We ran DFT (PBEsol) on cubic perovskite SrSnO<sub>3</sub> (remark: without LO-TO splitting) and found that its top optical phonon is 691 cm-1.
We ran DFT (PBE) on YAl5N6 (R32) (on the lattice of ScAl5N6) (remark: without LO-TO splitting) and found that its top optical phonon is 816 cm-1.
When Ba2BiSbO6 (R-3) (+1.6% biaxial strain in the (10-10) plane) is calculated with WC (remark: without LO-TO splitting), the top optical phonon is 626 cm-1.
When AlGaCO (R3m) (P = 10 GPa) is calculated with DFT (PBEsol) (remark: without LO-TO splitting), the top optical phonon is 739 cm-1.
When NbMo (Pm-3m) (on the lattice of WMo) is calculated with SevenNet-l3i5 (machine-learned potential) (remark: without LO-TO splitting), the top optical phonon is 203 cm-1.
When ZnIn2GeO6 (P-6m2) is calculated with MACE-MPA-0 (machine-learned potential) (remark: without LO-TO splitting), the top optical phonon is 727 cm-1.
We ran MACE-MPA-0 (machine-learned potential) on Mg<sub>2</sub>Cu<sub>3</sub>O<sub>5</sub> (R3m) (remark: without LO-TO splitting) and found that its top optical phonon is 510 cm-1.
We ran GFN1-xTB (tight binding) on AlW<sub>7</sub> (P2/m) (remark: without LO-TO splitting) and found that its top optical phonon is 279 cm-1.
When In4Te2SeS (Cm) is calculated with PET-OMat-S (machine-learned potential) (remark: without LO-TO splitting), the top optical phonon is 275 cm-1.
When NbMo<sub>3</sub>S<sub>7</sub>Se (Pm) is calculated with GFN1-xTB (tight binding) (remark: doubtful: it relaxed to a cell whose proportions differ from the given one's by over 8%; without LO-TO splitting), the top optical phonon is 391 cm-1.
We ran PET-OMAD-S (machine-learned potential) on a two-dimensional crystal of InGaSTe<sub>2</sub> (remark: without LO-TO splitting) and found that its top optical phonon is 266 cm-1.
When Cd5Se4Te (Imm2) is calculated with Stillinger-Weber (force field) (remark: without LO-TO splitting), the top optical phonon is 255 cm-1.
When fluorite-type SiO<sub>2</sub> is calculated with DFT (PBEsol) (remark: without LO-TO splitting), the top optical phonon is 608 cm-1. Experimentally, SiO2 (rutile (stishovite), P42/mnm) has a highest zone-centre phonon of 967 cm⁻¹ (Raman scattering).
We ran PET-OMAD-S (machine-learned potential) on delafossite CuRhO<sub>2</sub> (remark: without LO-TO splitting) and found that its top optical phonon is 695 cm-1.
When NaLiCu<sub>2</sub>Se<sub>2</sub> (P4mm) is calculated with PW91 (remark: without LO-TO splitting), the top optical phonon is 251 cm-1.
We ran DFT (PBEsol) on L10 TiAl (remark: without LO-TO splitting) and found that its top optical phonon is 312 cm-1.
We ran vdW-DF on B4 MgO (-3% (11-20) biaxial strain) (remark: without LO-TO splitting) and found that its top optical phonon is 526 cm-1. In experiments on unstrained MgO (rocksalt, Fm-3m), the highest zone-centre phonon is 401 cm⁻¹ (powder, IR absorption).
We ran PBE+D3 on Mg<sub>3</sub>ZnSe<sub>4</sub> (Cmmm) (remark: without LO-TO splitting) and found that its top optical phonon is 325 cm-1.
We ran Stillinger-Weber (force field) on hexagonal CdTe (remark: without LO-TO splitting) and found that its top optical phonon is 204 cm-1. As measured, CdTe (F-43m) has a highest zone-centre phonon of 141 cm⁻¹ (Raman scattering).
When K<sub>3</sub>TaO<sub>8</sub> (I-42m) (+0.75% (001) biaxial strain) is calculated with r2SCAN meta-GGA (remark: without LO-TO splitting), the top optical phonon is 901 cm-1. Experimentally, unstrained K3TaO8 (I-42m) has a highest zone-centre phonon of 833 cm⁻¹ (powder, room-temperature Raman).
We ran PET-OMat-S (machine-learned potential) on ZrHf<sub>2</sub>TaSi<sub>8</sub> (C222) (remark: without LO-TO splitting) and found that its top optical phonon is 377 cm-1.
When Pb2SrHfO6 (Fm-3m) is calculated with SevenNet-l3i5 (machine-learned potential) (remark: without LO-TO splitting), the top optical phonon is 683 cm-1.
When MgCdS2 (R3m) is calculated with DFT (PBE) (remark: without LO-TO splitting), the top optical phonon is 362 cm-1.
When PtAgSn2 (P-3m1) is calculated with DFT (PBE) (remark: without LO-TO splitting), the top optical phonon is 161 cm-1.